DFT results

DFT (r2SCAN) predicts that the (111) facet of Mn₅Fe₃ in Cmmm, No. 65 has a γ_surf of 2.2 J/m^2.
r2SCAN+rVV10 gives K₂Zn₂Se₃ in C2/c, No. 15 a theoretical density of 4.03 g/cc, an energy relative to competing phases of 21 meV atom⁻¹ and a cohesive energy of 2.99 eV/atom.
DFT (r2SCAN) predicts that AuTaS₂ in P6̄m2, No. 187 has a theoretical density of 9.88 g/cc, an energy relative to competing phases of 2 meV atom⁻¹, a cohesive energy of 5.22 eV/atom and a D(EF) of 0.09 per eV per atom.
r2SCAN+U predicts that Ni₁₅PdSi₈O₃₂ in C2/m, No. 12 has a formation enthalpy of -2.0 eV/atom.
hybrid DFT (HSE06) gives NdSb3Se6 in P21/m (remark: 4f levels left out) a theoretical Eg of 1.1 eV.
DFT (r2SCAN) predicts that W₆Fe₇ μ phase has a bulk modulus K of 218 GPa.
DFT (r2SCAN) gives Dy₂Ho₂Ir₃ in R3̄m, No. 166 a V/N of 22 Å^3/atom.
DFT (PBEsol) predicts that Y₂AlGe₃ in Pnma, No. 62 has a net magnetization of 0.0 μ_B/atom.
DFT (r2SCAN) predicts that Er4Pd3Cu in Im-3m has a V/N of 20 Å^3/atom.
DFT (r2SCAN) predicts that Mn₂CoAl in F4̄3m, No. 216 has a shear modulus of elasticity of 93 GPa and a Young's modulus (Y) of 215 GPa.
hybrid DFT (HSE06) gives Sr₂SnS₄ in Ama2, No. 40 a theoretical Eg of 3.6 eV.
r2SCAN with the RPA's correction predicts that a neutral missing nitrogen atom in ZrTaN in P4/nmm, No. 129 has a N vacancy formation energy with RPA correction of 3.56 eV.
hybrid DFT (HSE06) gives ZrCuSiAs-type LaZnAsO a theoretical minimum direct band gap of 1.32 eV and a theoretical Eg (with SOC) of 1.20 eV. In the lab, it shows a band gap of 1.5 eV (tetragonal ZrCuSiAs-type, quoted from earlier work).
HSE06, as a correction to r2SCAN+rVV10 predicts that the (112̄0) facet of Tl₂PbBe₂F₈ in R3̄m, No. 166 (against: GaAs) (remark: the crystal distorts in a learned potential) has an IP (HSE06) of 8.06 eV and an electron affinity (EA) from the HSE06 hybrid functional of 2.39 eV.
hybrid DFT (HSE06) gives kesterite CuZn₂InS₄ a theoretical Eg of 2.0 eV.
r2SCAN+rVV10 gives BiSc₆S₄ in P6₃/mmc, No. 194 (remark: the magnetic order is undecided) a max. atomic moment of 0.14 μ_B, a net magnetization of 0.04 T, a Fermi-level spin polarization magnitude of 14 % and a min(E_non-FM) − EFM of -1 meV per magnetic atom.
r2SCAN+U+rVV10 predicts that the (100) surface of Sr2CuF6 in Cmce has an E_vac − E_VBM of 8.0 eV.
DFT (r2SCAN) gives Er₃InS₆ in Cmc2₁, No. 36 a shear modulus of elasticity of 34 GPa and a Young's modulus (Y) of 87 GPa.
DFT (r2SCAN) gives the (10-11) surface of Pt3Te2 in R32 a γ_surf of 0.6 J/m^2.
DFT (r2SCAN) gives CaCu₂O₄ in I4₁/a, No. 88 a V/N of 11 Å^3/atom.
DFT (r2SCAN) gives Cu₄Ag₃ in I4/mmm, No. 139 a V/N of 14 Å^3/atom.
r2SCAN+rVV10 predicts that the (101) facet of Cu₂GaAlS₄ in I4̄, No. 82 has a γ_surf of 0.7 J/m^2.
r2SCAN+rVV10 predicts that ZnMoB₄C₁₆N₁₆ in P3̄m1, No. 164 (remark: the magnetic order is undecided) has a net magnetization of 0.1 μ_B/atom.
DFT (r2SCAN) gives a neutral missing nitrogen atom in ScZr₅N₄ in C2/m, No. 12 a change in net magnetic moment per vacancy of 0.00 μ_B.